At the PBEsol level, B3P2Sb (space group P3m1) ((0001)-plane biaxial strain: -0.75%) shows a volume of 13.4 Å³/atom. At the PBEsol level, baria (space group F-43m) (remark: without LO-TO splitting) shows a highest zone-center phonon of 270 cm-1. Measurements on BaO (Fm-3m) find a highest zone-centre phonon of 146 cm⁻¹ (infrared TO mode). At the HISS level, CsKPdO2 (space group C2/m) shows a calculated smallest direct gap of 4.260 eV. At the optB88-vdW level, ZrWMo (space group I4mm) shows a density of states within about 0.2 eV of the Fermi level of 0.658 states/eV per atom and a mean Fermi velocity of 5.322 10⁵ m/s. At the LDA level, ScTlSnBr6 (space group P312) (+0.75% uniaxial strain along [1-100]) shows a calculated smallest direct gap of 2.507 eV. According to WC, LaAuGa2 (space group R-3m) (-3% biaxial strain in the (0001) plane) has a density of states within about 0.2 eV of the Fermi level of 0.519 states/eV per atom and a mean Fermi velocity of 5.470 10⁵ m/s. According to SCAN, Cd2Mg2STe3 (space group P3m1) has a formation energy of -0.82 eV/atom. According to r2SCAN+D3(BJ)-ATM, MgCdH2O2F2 (space group Pm) has a formation energy of -2.16 eV/atom. According to AM05, L12 titanium trialuminide has a density of states within about 0.2 eV of the Fermi level of 0.602 states/eV per atom and a mean Fermi velocity of 5.038 10⁵ m/s. At the r2SCAN level, Y3SbBi2 (space group P-3m1) shows a density of 7.195 g/cm³, a mean distance to the nearest neighbour of 3.134 Å, a lattice constant a of 4.441 Å, a lattice constant c of 10.90 Å and a mean distance from the Sb site to its 6 nearest neighbours of 3.114 Å. According to r2SCAN+D3(BJ), Rb2TeO2F4 (space group I4/m) has an electron effective mass of 0.86 m_e. According to r2SCAN, PbB2ZrS3O3 (space group P1) has a static dielectric constant of 17.3. According to r2SCAN, tin(II) oxide (space group Pmn21) ((001)-plane biaxial strain: +2%) has a calculated band gap of 1.81 eV. As measured, unstrained SnO (P4/nmm) has a band gap of 0.7 eV. At the HISS level, Rb3YCl6 (space group R-3) (cell parameters taken from Rb3LaCl6) shows a calculated smallest direct gap of 7.105 eV. According to LAK, Ti2Nb4N3 (space group Cm) has a density of states within about 0.2 eV of the Fermi level of 0.329 states/eV per atom. According to rVV10, Sn2TiSe4S2 (space group C2/m) has a lowest optical phonon at the zone centre (negative if imaginary) of -108.7 cm⁻¹. According to r2SCAN+D3(BJ), HfVSe2Te2 (space group P2/m) (cell parameters taken from HfZrSe2Te2) has a density of states within about 0.2 eV of the Fermi level of 0.370 states/eV per atom, a spin polarisation near the Fermi level of 47.33 % and a largest spin moment on one atom of 1.749 μB. According to DD-RSH-CAM, pyrite-type tin(IV) oxide (space group Pa-3) (+1% [111] uniaxial strain, lateral dimensions fixed) has a calculated band gap of 3.60 eV. Measurements on SnO2 (P42/mnm) find a band gap of 3.5 eV (n-type electrode). According to PBEsol, TiMoRu3Ir3 (space group P4mm) has a bulk modulus of 320 GPa. According to PBEsol, CdAc2O4 (space group I4/mmm) has a hole mass (harmonic mean over directions) of 0.567 m_e. According to PBEsol+DMFT, Ti5Cu3 (space group P-4m2) has a largest lasting moment of a d shell in the paramagnet of 0.420 μB, a largest instantaneous moment of a d shell of 1.709 μB and a mass enhancement of the quasiparticles of 1.243. At the SG4 level, delta-AuSn (space group P63/mmc) shows a volume of 22.4 Å³/atom. Experiment gives it a volume of 22.35 Å³/atom (diffraction). At the r2SCAN level, Ni2In3 (space group P-3m1) (-1% biaxial strain in the (11-20) plane) shows a strain normal to the (11-20) plane of 0.866 %. According to LDA, MgTlP (space group P4/nmm) (remark: doubtful: it relaxed to a cell whose proportions differ from the given one's by over 8%) has a formation energy of -0.28 eV/atom. According to r2SCAN, rhombohedral barium metatitanate ((0001)-plane biaxial strain: +2.4%) has a lattice constant a of 5.816 Å, a lattice constant c of 6.956 Å, a density of 5.700 g/cm³, a mean distance to the nearest neighbour of 2.047 Å, a shortest distance from Ba to its first shell of neighbours of 2.784 Å and a longest distance from Ba to its first shell of neighbours of 2.947 Å. Experiment gives unstrained BaTiO3 (P4mm) a density of 6.02 g/cm³ (300 K). Experiment gives unstrained BaTiO3 (R3m) a = 5.657, c = 6.957 Å (diffraction). According to PBEsol, WMoPt2 (space group Pmm2) (remark: without LO-TO splitting) has a highest zone-center phonon of 219 cm-1. At the r2SCAN level, Lu3ScS8 (space group P1) (cell parameters taken from YLu3S8) shows a static dielectric constant of 12.7. At the PET-MAD-S 1.6 (machine-learned potential) level, CsRb2LiF4 (space group Imm2) shows a lowest optical phonon at the zone centre (negative if imaginary) of 35.02 cm⁻¹. According to PBEsol, Zr6AgIn (space group Pm-3) has a formation energy of -0.19 eV/atom. At the BEEF-vdW level, V2Pd3 (space group I4/mmm) shows a formation energy of -0.18 eV/atom. According to r2SCAN, V5Mo (space group P-3m1) ((0001)-plane biaxial strain: +2.4%) has a density of states within about 0.2 eV of the Fermi level of 1.320 states/eV per atom and a mean in-plane stress, positive in tension of 2.317 GPa. According to LDA, TiAg (space group Pmma) has a density of states within about 0.2 eV of the Fermi level of 1.359 states/eV per atom, a mean Fermi velocity of 2.412 10⁵ m/s, a spin polarisation near the Fermi level of -7.99 % and a largest spin moment on one atom of 0.375 μB.